1. antifluorite Mg2Sn in Fm-3m: r2SCAN+rVV10 formation energy -0.26 eV per atom; vs experiment: formation enthalpy -76.57 kJ/mol
2. orthorhombic Lu2 S1 in Pnma: a learned potential, on a structure that the potential relaxed and DFT didn't MLIP-relaxed volume (no DFT relaxation) 22.09 Å³ per atom, MLIP formation energy (MLIP-relaxed structure, no DFT relaxation) -1.243 eV per atom, MLIP energy above competing phases (MLIP-relaxed structure, no DFT relaxation) 169 meV/atom
3. orthorhombic Br3 Fe1 K1 in Pnma: r2SCAN+rVV10 maximum on-site magnetic moment 3.52 μ_B, μ_0M_s 0.00 T, energy advantage of parallel spin alignment over the best alternative arrangement -3 meV per magnetic atom; vs experiment: ordered moment 3.7 μB (for Fe, neutron diffraction)
4. monoclinic Cu1 Li7 O11 in Cm: DFT-PBE mass per unit volume 2.73 g/cm^3, signed distance to the hull of all other phases (positive above) 68 meV/atom, cohesion energy 3.66 eV per atom, Fermi-level density of states 0.26 per eV per atom
5. monoclinic Ba1 O3 Te1 in P21/m: DFT-HSE06 computed electronic band gap 3.91 eV; vs experiment: band gap 3.7 eV (powder, diffuse reflectance)
6. Ta3Mn3SiB2 in P-62m: DFT-r2SCAN K_0 284 GPa
7. LiAg3O2 in Ibam: DFT-r2SCAN net magnetic moment μ 0.00 μB per atom
8. monoclinic Ag1 Ga1 S1 Se1 in P21/c: DFT-PBE mass per unit volume 5.12 g/cm^3, signed distance to the hull of all other phases (positive above) 46 meV/atom, cohesion energy 3.15 eV per atom